First-principles data

With r2SCAN+rVV10, we obtain for AuCa₂O₃ (C2/m, no. 12) a heat of formation of -2.18 eV/atom.

Calculations on CoPt (Pmma, no. 51) with r²SCAN yield a heat of formation of -0.13 eV/atom. In experiments on CoPt (P4/mmm), the formation enthalpy is -25 kJ/mol (thermochemical compilation).

Calculations on F₂Zn (P3̄m1, no. 164) with HSE06+D3 yield a heat of formation of -2.37 eV/atom. Experimentally, F2Zn (P42/mnm) has a formation enthalpy of -764.4 kJ/mol (298 K, fluorine bomb calorimetry).

With HSE, we obtain for Ge₂PbSnTe₄ (Cm, no. 8) a heat of formation of -0.20 eV/atom.

Calculations on Bi₄F₉Mg₂NaO₄ (C2/c, no. 15) with HSE yield a heat of formation of -2.46 eV/atom.

With r²SCAN, we obtain for FGe₂H₃Ni₂Sr₃ (Imm2, no. 44) a heat of formation of -1.07 eV/atom.

With r2SCAN+rVV10, we obtain for Ag₂AuS₄Ta (Pmn2₁, no. 31) a heat of formation of -0.48 eV/atom.

With r²SCAN, we obtain for As₁₀Be₁₀Mn₄Sr (C2/m, no. 12) a heat of formation of -0.33 eV/atom.

With r²SCAN, we obtain for C₂NbTi (I4₁/amd, no. 141) a heat of formation of -0.85 eV/atom.

With r²SCAN, we obtain for Al₄K₂SnTe₈ (C2, no. 5) a heat of formation of -0.71 eV/atom.

With r2SCAN+rVV10, we obtain for GeNbO₆Sb (P3, no. 143) a heat of formation of -2.07 eV/atom.

Calculations on BeC₂Cr (I4̄2d, no. 122) with r²SCAN yield a heat of formation of 0.66 eV/atom.

With r²SCAN, we obtain for O₈Ru₃Sr₂ (C2/m, no. 12) a heat of formation of -1.81 eV/atom.

With r²SCAN, we obtain for GeSi₅TaW₂ (C2, no. 5) a heat of formation of -0.23 eV/atom.

With r²SCAN, we obtain for B₄CoGd₂Os (P2₁/m, no. 11) a heat of formation of -0.49 eV/atom.

Calculations on FeNi₆Zn (Fm3̄m, no. 225) with r²SCAN yield a heat of formation of -0.12 eV/atom.

With r2SCAN+rVV10, we obtain for Cs₂Pd₃Se₆Sn (R3̄m, no. 166) a heat of formation of -0.78 eV/atom.

With r2SCAN+rVV10, we obtain for Be3P2 (P213) a heat of formation of -0.16 eV/atom.

With r²SCAN, we obtain for AgAs₂ (P2₁/c, no. 14) a heat of formation of 0.03 eV/atom.

With rev-vdW-DF2, we obtain for As₃Se₂ (R3̄m, no. 166) a heat of formation of -0.03 eV/atom.

Calculations on BaCa₃Na₃ (P6̄m2, no. 187) with r²SCAN yield a heat of formation of 0.04 eV/atom.

Calculations on KO₁₀Ti₂TlV₂ (Pna2₁, no. 33) with r2SCAN+U yield a heat of formation of -2.62 eV/atom.

Calculations on Hg₂Ti (P6/mmm, no. 191) with r2SCAN+rVV10 yield a heat of formation of 0.02 eV/atom.

Calculations on AlO₄W (Cmmm, no. 65) with r2SCAN+U yield a heat of formation of -2.66 eV/atom.

With r2SCAN+rVV10, we obtain for Zr2Nb4In (P4/nmm) a heat of formation of -0.12 eV/atom.

With r²SCAN, we obtain for Ge₁₈Si₅ (I4̄3m, no. 217) a heat of formation of 0.10 eV/atom.

Calculations on HfSbTaW (Cmcm, no. 63) with r2SCAN+rVV10 yield a heat of formation of -0.25 eV/atom.

Calculations on B₂HfMgO₆ (R3̄, no. 148) with r2SCAN+rVV10 yield a heat of formation of -3.11 eV/atom.

With r²SCAN, we obtain for Ba₂Cd₂O₁₂TlV₃ (I4₁/acd, no. 142) a heat of formation of -2.47 eV/atom.

Calculations on H₉Li₂Ni₆Rh (P3̄1m, no. 162) with r²SCAN yield a heat of formation of -0.14 eV/atom.

Calculations on Ta3C2 (R-3m) with r2SCAN+rVV10 yield a heat of formation of -0.73 eV/atom.

Calculations on CdZnSe2 (P-4m2) with r2SCAN+rVV10 yield a heat of formation of -0.76 eV/atom.